Crystal, Space group, System, Theory, Remark, ε_inf, lab value
calcite CaCO3, R-3c, -, RPBE, -, 2.65, "electronic permittivity = 2.17 (along c, infrared reflectance)"
sillenite-type Bi12GeO20, -, -, RPBE, -, 5.93, -
alpha-dibismuth tritelluride, -, using the r2SCAN-rVV10 relaxed structure, PBEsol, on the structure from r²SCAN+rVV10, 29.4, electronic permittivity = 85 (in the basal plane)
scheelite-type barium tungsten oxide, I41/a, -, r²SCAN0, -, 3.07, -
olivine-type lithium magnesium orthophosphate, -, -, revPBE+D3, -, 2.70, -
gamma-CuBr, F-43m, -, r²SCAN+D3, -, 5.12, electronic permittivity = 4.4
MgGa2S4 (magnesium gallium sulfide), C2/c, using the r2SCAN-rVV10 relaxed structure, r²SCAN, -, 5.22, -
Bi2ZnB2O7, Pba2, -, revPBE+D3, -, 4.62, -
MgTa2O6 (magnesium ditantalate), P42/mnm, using the r2SCAN-rVV10 relaxed structure, r²SCAN, -, 4.69, -
orthorhombic gadolinium orthoaluminate, -, -, HSEsol, -, 3.95, -
CoBr2, P-3m1, -, RPBE, -, 4.44, -
antiferroelectric orthorhombic lead hafnium oxide, -, -, revPBE+D3, -, 6.07, -
rock-salt potassium fluoride, -, at the r2SCAN geometry, r²SCAN with independent particles and r²SCAN's gap, -, 2.02, electronic permittivity = 1.85
danburite (CaSi2B2O8), -, -, HSE06+D3, -, 2.64, -
Cu3CdTi4O12, Im-3, at the r2SCAN-D3 optimized geometry, HSE06, on the structure from r²SCAN+D3, 6.00, -
scheelite-type potassium metaperiodate, -, -, r²SCAN, -, 2.64, -
gadolinium ferrite perovskite, -, -, HSE06, -, 5.10, -
NbSbO4, Pna21, -, r²SCAN+D3, -, 5.73, -
K2Mo2O7 (dipotassium dimolybdate), P-1, -, HSE06, -, 2.90, -
La2MgTiO6, P21/c, -, PBE, -, 5.18, -
orthorhombic praseodymium scandium oxide, -, -, B3LYP, -, 4.26, -
cubic gallium monophosphide, -, at the r2SCAN geometry, r²SCAN with independent particles and G0W0's gap, -, 8.70, electronic permittivity = 9.11
trirutile zinc tantalate, -, -, revPBE, -, 5.52, -
monoclinic zinc tungsten oxide, -, -, r²SCAN+D3, -, 4.93, -
kotoite-type trinickel diborate, -, crystal structure from r2SCAN with D4 dispersion, HSE06, on the structure from r²SCAN+D4, 3.62, -
cubic barium zirconium oxide, -, -, HSE06, -, 4.25, electronic permittivity = 4
double perovskite strontium yttrium niobate, -, -, PBE+D3, -, 4.58, -
NiTa2O6 (nickel tantalate), P42/mnm, -, revPBE+D3, D3 may have made this false, 6.52, -
BN, F-43m, -, PBE, -, 4.61, electronic permittivity = 4.5 (zincblende)
Y3Fe5O12, Ia-3d, on the r2SCAN+U structure, PBEsol, on the structure from r²SCAN+U, 9.98, electronic permittivity = 4.84 (garnet)
CuN3 (cuprous azide), I41/a, -, r²SCANh, -, 4.46, -
zinc-blende ZnSe, F-43m, -, PBE, -, 7.37, electronic permittivity = 5.9